N4 Nb1 Ti2 V1 [C2/m, no. 12] by MACE-MPA-0 (machine-learned potential) → formation energy -1.38 eV/atom
Hf7 O16 Sr2 [R-3, no. 148], under biaxial strain of -2.25% in the (0001) plane by PBE → lattice constant a 6.259 Å, lattice constant c 27.24 Å, density 9.058 g/cm³, mean distance to the nearest neighbour 2.106 Å, shortest distance from Hf to its first shell of neighbours 2.041 Å, longest distance from Hf to its first shell of neighbours 2.278 Å
CdZnSe2 [P3m1], +1% biaxial strain in the (0001) plane, other dimensions held by PBEsol → mean distance to the nearest neighbour 2.508 Å, shortest distance from Se to its first shell of neighbours 2.451 Å, longest distance from Se to its first shell of neighbours 2.642 Å
hexagonal Gd2O3 [P-3m1] by PBE → volume 14.5 Å³/atom [expt.: Gd2O3 (Ia-3): volume = 15.80 Å³/atom (293 K, diffraction)]